Calculated properties

## Ba₂MnTcO₆ (#194)
r²SCAN+U results
net spin moment: 0.0 μB/atom

## V₅F₁₇ (#12)
r²SCAN+U results
crystallographic density D_x: 2.43 g/cm3
energy above the convex hull of competing phases: 24 meV/atom

## ordered Mg₀.₇₅Cd₀.₂₅Te (#215)
HSE06 results
calculated band gap E_g: 2.8 eV
experimental value: Mg0.75Cd0.25Te (alloy, F-43m): band gap 2.8 eV (film)

## TcMnAs (#189), double counting: fixed, kelvin: 600
PBEsol+DMFT at 600 K with a fixed double counting results
smaller of the magnetic-ion shares of the valence and conduction band edge states in DMFT, taken as 0 when no gap exists or a wide band sets it: 0.0 %

## Cu₂ZnAl₂Te₅ (#5)
r²SCAN results
net spin moment: 0.0 μB/atom

## vanadium pentoxide (#20)
r²SCAN results
net spin moment: 0.0 μB/atom

## Tl₂Y₂SnS₅ (#160)
r²SCAN+rVV10 results
E_f: -1.5 eV per atom

## Cr(OH)₂ (#1)
r²SCAN results
E_f: -1.3 eV per atom